First-principles data

Crystal	Symmetry	Functional	Bulk modulus [GPa]	observed
In$_2$ScAlN$_4$	No. 8	PET-OMat-S (machine-learned potential)	137	-
galena (PbS)	No. 225	rVV10	55	bulk modulus = 59.33 GPa (rock salt, single crystal, from stiffness constants)
SiC	No. 44	DFT (PBE)	197	SiC (phase not stated): bulk modulus = 214 GPa (polycrystal, ultrasonic)
WMo$_7$	No. 10	PET-MAD-S 1.6 (machine-learned potential)	180	-
Mn$_2$Rh$_2$SbAs$_3$	No. 6	MACE-MPA-0 (machine-learned potential)	66	-
LuCuBiI	No. 156	PET-OMat-S+D3(BJ) (machine-learned potential)	33	-
zinc-blende CuCl	No. 216	PBE+U	42	bulk modulus = 38.1 GPa (powder, high-pressure neutron diffraction)
MgCdZn$_2$O$_4$	No. 156	DFT (PBE)	113	-